At the GGA-PBE level, BeLa (Pm-3m) shows a density of states N(E) averaged over approximately E_F ± 0.2 eV of 0.854 states/eV per atom and an avg. Fermi velocity v_F of 4.818 10⁵ m/s.

According to CHGNet 0.3.0 (machine-learned potential), cubic InP (F-43m) has a volume per atom of 26.4 A^3/atom. When InP (F-43m) is measured, the volume is 25.41 Å³/atom (diffraction).

According to WC, ordered SrZr0.5Ti0.5O3 (P4/mmm) (P = 6 GPa) has an electron band mass of 0.57 m₀.

At the rev-vdW-DF2 level, AsCoO2S (Pmm2) (at 4.5 GPa) shows a volume per atom of 13.0 A^3/atom.

According to PBE+D3(BJ), ordered W0.5Mo0.5S2 (Pm) (+0.5% isotropic strain within the (001) plane) has a reciprocal of the direction-averaged inverse hole effective mass of 0.648 m₀, an elastic strain energy of 0.688 meV per atom and an average in-plane normal stress (+ tensile, − compressive) of 1.433 GPa.

According to LDA, CoHf2PtSi4 (Pm) has a density of states N(E) averaged over approximately E_F ± 0.2 eV of 0.419 states/eV per atom.

According to EAM (force field), NiAgCu2 (R3m) (-2% uniaxial strain along [0001]) has an elastic strain energy of 2.488 meV per atom and a longitudinal stress in uniaxial tension (+) or compression (−) of -2.952 GPa.

According to GGA-PBE, B2MgO6Zr (R-3) has a volume per atom of 10.3 A^3/atom.

At the WC level, O3ScY (P3m1) shows a reciprocal of the direction-averaged inverse hole effective mass of 0.884 m₀.

At the GGA-PBE level, ordered Sc0.5Al0.5N (R-3m) shows a wavenumber of the lowest-lying optical phonon at the Brillouin zone centre (negative if imaginary) of 205.2 1/cm and a ⟨ε_∞⟩ of 8.042.

At the optB86b-vdW level, GaPb (R-3m) shows a volume per atom of 25.9 A^3/atom.

According to SevenNet-0 (machine-learned potential), ordered Sn0.375Ge0.375Si0.25 (P3m1) (+1% biaxial strain in (11-20), no Poisson relaxation) has an elastic strain energy of 1.876 meV per atom and an average in-plane normal stress (+ tensile, − compressive) of 1.088 GPa.

At the GGA-PBEsol level, Co3Ir (Cmmm) (-1.5% isotropic strain within the (001) plane) shows a volume per atom of 11.2 A^3/atom.

According to GGA-PBEsol, ordered InGa0.5Al0.5O3 (Cm) (remark: doubtful: the differences between the cells may be largely numerical noise or rounding) has a reciprocal of the direction-averaged inverse hole effective mass of 7.135 m₀.

At the PET-OMat-S (machine-learned potential) level, HfNi4Sn (F-43m) shows a longitudinal sound speed in the polycrystalline material of 4.743 km s⁻¹, a polycrystalline transverse sound velocity of 2.345 km s⁻¹ and a Debye temperature derived from elastic moduli of 327.9 K.

At the GGA-PBEsol level, MoW5 (Cmmm) (uniaxially strained by -1% along [100]) (remark: doubtful: the k-mesh, or the interpolation on it, may be too coarse) shows a density of states N(E) averaged over approximately E_F ± 0.2 eV of 0.500 states/eV per atom.

At the GGA-PBE level, florenskyite (FePTi) shows a largest on-site spin moment of 0.000 Bohr magnetons.

According to GGA-PBEsol, TaGeSi (P3212) (+1% biaxial strain in the (11-20) plane) has an a of 4.884 Å, a lattice constant c of 6.712 Å, a calculated density of 10.20 g cm⁻³, an average nearest-neighbor distance ⟨d_NN⟩ of 2.629 Å, a shortest Ta nearest-neighbour distance of 2.646 Å and a maximum distance from Ta to its first-shell neighbors of 2.885 Å.

According to GW (G0W0 from PBEsol), WSSe (R3m) has a theoretical band-gap energy of 1.14 eV. In experiments on WSSe (R3m), the optical gap is 1.77 eV (film, 1 layer, 295 K, micro-photoluminescence peak).

At the rSCAN level, In2Se4Sr (Cccm) shows a volume per atom of 29.8 A^3/atom.

According to LDA, Mo3N5Zr2 (R-3m) has a density of states N(E) averaged over approximately E_F ± 0.2 eV of 0.512 states/eV per atom.

According to Tersoff (force field), wurtzite AsGa (P63mc) (-1.5% isotropic strain within the (0001) plane) has a volume per atom of 22.2 A^3/atom. As measured, unstrained AsGa (F-43m) has a volume of 22.59 Å³/atom (diffraction).

At the GGA-PBEsol level, alpha-Si3N4 (P31c) (-0.8% uniaxial strain along [0001]) shows an average transverse strain of 0.185 %.

According to PBE+D3, GaLaO3 (Imma) (uniaxially strained by -1.5% along [001]) has an electron band mass of 0.39 m₀.

At the HSE06@PBE level, ordered CdS0.75Se0.25 (P3m1) shows a theoretical band-gap energy of 1.64 eV.

At the optB88-vdW level, Bi2SSeTe (R3m) shows a ΔH_f of -0.43 eV per atom.

According to r²SCAN, B1 CNb has a volume per atom of 11.3 A^3/atom. Experiment gives CNb (Fm-3m) a volume of 11.16 Å³/atom (diffraction).

According to HSE, an isolated sheet of CaH2O2 (using the CdH2O2 cell parameters) has a theoretical band-gap energy of 5.16 eV.

At the PBE+D3(BJ) level, ScTaCl8 (P2) (-1% biaxial strain in the (001) plane) shows a wavenumber of the lowest-lying optical phonon at the Brillouin zone centre (negative if imaginary) of 44.00 1/cm and a ⟨ε_∞⟩ of 3.587.

At the GGA-PBE level, Ca3In (Fm-3m) (+1.5% biaxial strain in (111), no Poisson relaxation) shows a density of states N(E) averaged over approximately E_F ± 0.2 eV of 0.660 states/eV per atom, an avg. Fermi velocity v_F of 4.540 10⁵ m/s, an elastic strain energy of 3.249 meV per atom and an average in-plane normal stress (+ tensile, − compressive) of 0.982 GPa.

At the PET-OMat-S (machine-learned potential) level, Cu2LaSi (R-3m) (remark: without LO-TO splitting) shows a highest-frequency Γ mode without LO–TO splitting of 308 1/cm.

According to PET-OMat-S (machine-learned potential), FeSbV (F-43m) has a bulk modulus of 150 GPa.